Within r2SCAN+U, orthorhombic potassium monoferrite (KFeO2) (P212121, no. 19) is found to have a largest local moment of 3.67 Bohr magnetons, a net magnetization of 0.00 T and an energy gain of the FM state over the most stable alternative spin configuration of -329.4 meV per magnetic atom. When KFeO2 (Pbca) is measured, the ordered moment is 3.91 μB (for Fe, neutron powder diffraction).
monoclinic NiAuSnBi (P21/m, no. 11) was studied in r²SCAN, where its volume equals 21.0 Å^3/atom.